Calculated properties

At the DFT (PBEsol) level, GeSiCSn [#25] (pressurized to 4.5 GPa) shows a DOS within ~0.2 eV of E_F of 0.249 states/eV per atom and an average v_F of 8.652 10⁵ m/s. According to DFT (PBEsol), TlGaTe2 [R-3m] (remark: doubtful) has an average v_F of 6.908 10⁵ m/s. At the DFT-LDA level, Fe3Co2Pd2 [#160] (under uniaxial strain of -3.6% in the [0001] direction) shows a cell parameter a of 2.613 Å, a lattice constant c of 41.31 Å, a density of 10.16 g cm⁻³, a mean nearest-neighbour distance of 2.418 Å, a shortest Fe–neighbor distance in the first coordination shell of 2.332 Å and a first-shell Fe bond distance (max.) of 2.613 Å. According to HSE06@PBE, an atomically thin sheet of In2TaNbP4I4 (remark: doubtful) has a valence band maximum below the vacuum level of 5.9 eV. At the SevenNet-0 (machine-learned potential) level, CoPb3S4 [#65] (remark: not the ground state) shows a ΔE_f of -0.3 eV atom⁻¹. At the PBE+rVV10L level, a sheet of Ga8Te2Se5S shows an EA of 3.8 eV. According to vdW-DF2, C49 ZrSi2 (+1% equibiaxial strain in (001)) has an atomic volume of 18 Å³/atom. Experimentally, unstrained ZrSi2 (Cmcm) has a volume of 16.79 Å³/atom (diffraction). At the DFT-LDA level, Ru2CoNi [#187] shows an atomic volume of 12 Å³/atom. At the PBE+D3(BJ) level, TaWS2Te2 [P-6m2] shows an atomic volume of 21 Å³/atom. At the DFT-LDA level, Ti2Si3C3Sn2 [#160] shows a DOS within ~0.2 eV of E_F of 0.518 states/eV per atom, a spin polarization P close to the Fermi level of 6.29 % and a maximum site-projected spin moment of 0.467 μ_B. At the PBEsol+D3(BJ) level, Cd4HgS5 [P3m1] shows a direction-averaged hole mass m_h (harmonic mean) of 0.318 m₀. At the rev-vdW-DF2 level, Pd2GeSi [#26] ((001) biaxial strain, ε_∥ = +3%, ε_⊥ = 0) shows a computed band gap E_g of 0.0 eV. According to WC+SOC, Hf6BSn2 [#189] has a DOS within ~0.2 eV of E_F of 0.519 states/eV per atom. According to DFT (PBE), HfMnAl [#38] has a maximum site-projected spin moment of 2.340 μ_B. At the DFT-LDA level, stannite Cu2CdGeSe4 [I-42m] (-2.4% biaxial strain in the (001) plane) shows an atomic volume of 22 Å³/atom. At the Stillinger-Weber (force field) level, Hg2SeTe [#160] shows an atomic volume of 31 Å³/atom.